Simulation summary

At the PBEsol level, W2Fe6SiGe3 [I4mm] (-1.2% biaxial strain in the (001) plane) shows a volume of 11.5 Å³/atom.
According to HSE06+BSE, LiScO2 [P6_3/mmc] has a binding energy of the lowest direct exciton of 0.612 eV and a refractive index at 589 nm with excitons of 1.967.
According to WC, cubic antiperovskite Ca3GeO [Pm-3m] (at 3 GPa) has a calculated band gap of 0.00 eV. As measured, Ca3GeO (Imma) at ambient pressure has a band gap of 0.8 eV (powder, diffuse reflectance).
According to BLYP, IrRu4V5 [P4/mmm] has a density of states within about 0.2 eV of the Fermi level of 1.430 states/eV per atom.
According to PBEsol, In2SnP [P63/mmc] has a bulk modulus of 56 GPa.
At the SCAN+rVV10 level, Mg2Sc2Pt3 [R-3m] shows a formation energy of -1.20 eV/atom.
At the PBEsol+DMFT level, Pt6CoFe [I4/mmm] shows a largest lasting moment of a d shell in the paramagnet of 2.898 μB and a largest instantaneous moment of a d shell of 3.059 μB.
According to SCAN, Co6MoTi [P-6m2] (-3% biaxial strain in (0001), no Poisson relaxation) has a density of states within about 0.2 eV of the Fermi level of 0.676 states/eV per atom.